DFT-HSE06 gives the trigonal ZnHfN2(11-20) surface (space group P3m1, No. 156) (6.5 Å thick film) a calculated minimum vertical band gap of 3.071 eV.

DFT-HSE06 predicts that monoclinic LiPoO2Br (space group P21/m, No. 11) has a calculated minimum vertical band gap of 4.468 eV.

DFT-HSE06 predicts that the (100) surface of Cs2SbOF5 (space group I4mm) (9.5 Å film) has a calculated minimum vertical band gap of 5.035 eV.

DFT-HSE06 predicts that the monoclinic MgBeCd2Te4(010) surface (space group Cm, No. 8) (8.8 Å thick film) has a calculated minimum vertical band gap of 2.706 eV.

N12-SX predicts that an isolated sheet of rhombohedral zirconium diselenide (ZrSe2) (space group R-3m, No. 166) (1-layer-thick film) has a calculated minimum vertical band gap of 2.010 eV. As measured, bulk ZrSe2 (P-3m1) has a smallest direct gap of 1.61 eV.

DFT-HSE06 predicts that the monoclinic CsHSe(100) surface (space group P21/m, No. 11) (9.5 Å thick film) has a calculated minimum vertical band gap of 3.491 eV.

GW (G₀W₀@PBEsol) gives the (11-20) surface of CaAg2Se2 (space group P-3m1) (6.4 Å film) a calculated minimum vertical band gap of 2.143 eV.

r²SCAN+D3(BJ) gives an isolated sheet of monoclinic GaBNP (space group C2/m, No. 12) (1-layer-thick film) a calculated minimum vertical band gap of 2.649 eV.

DFT-r2SCAN predicts that a (101) slab of tetragonal cesium hydrosulfide (CsHS) (space group I4/m, No. 87) (12.0 Å thick film) has a calculated minimum vertical band gap of 3.876 eV.

r²SCAN+D3(BJ)-ATM+SOC predicts that the (11-20) surface of LuTeH (space group P-6m2) (3.9 Å film) has a calculated minimum vertical band gap of 0.838 eV.

DFT-HSE06 gives the orthorhombic In3Al2P4As(010) surface (space group Imm2, No. 44) (4.1 Å thick film) a calculated minimum vertical band gap of 2.381 eV.

DFT-HSE06 predicts that the orthorhombic Ag3AuS2(010) surface (space group Ibam, No. 72) (6.3 Å thick film) has a calculated minimum vertical band gap of 3.188 eV.

DFT-HSE06 gives the (100) surface of CdHgS2 (space group Pna21) (14.3 Å film) a calculated minimum vertical band gap of 1.674 eV.

DFT-r2SCAN predicts that the (100) surface of SrPSe3 (space group P21/c) (11.5 Å film) has a calculated minimum vertical band gap of 2.422 eV.

DFT-r2SCAN gives the orthorhombic Tl4InI5(010) surface (space group Immm, No. 71) (6.9 Å thick film) a calculated minimum vertical band gap of 2.920 eV.

HISS gives the trirutile-type lithium hexafluorogermanate(001) surface (8.8 Å thick film) a calculated minimum vertical band gap of 9.993 eV.

DFT-r2SCAN gives the tetragonal CsIF(110) surface (space group I4/mmm, No. 139) (9.3 Å thick film) a calculated minimum vertical band gap of 2.503 eV.

DFT-HSE06 gives the (010) surface of BeCdHgTe3 (space group Cm) (6.5 Å film) a calculated minimum vertical band gap of 2.173 eV.

DFT-HSE06 predicts that cubic RhAsTe (space group P213, No. 198) has a calculated minimum vertical band gap of 1.352 eV.

DFT-PBEsol gives the trigonal RbIrPoO6(11-20) surface (space group P312, No. 149) (5.5 Å thick film) (remark: doubtful: the gap is so narrow that the bands may be crossed or inverted) a calculated minimum vertical band gap of 0.147 eV.

WC predicts that a (010) slab of orthorhombic tellurium (Te) (space group P212121, No. 19) (8.5 Å thick film) has a calculated minimum vertical band gap of 0.511 eV. As measured, bulk Te (P3121) has a band gap of 0.33 eV.

DFT-HSE06 gives tetragonal In4AlP4Sb (space group I-4m2, No. 119) a calculated minimum vertical band gap of 1.040 eV.

HSE06+D3(BJ) gives an isolated sheet of rhombohedral yttrium bromide (YBr3) (space group R-3, No. 148) (3 layers thick) a calculated minimum vertical band gap of 5.275 eV and a hole conductivity effective mass (directional harmonic mean) of 4.319 m_0.

HSE12 predicts that the rhombohedral K4ZnSb2(11-20) surface (space group R-3m, No. 166) (11.9 Å thick film) has a calculated minimum vertical band gap of 1.346 eV.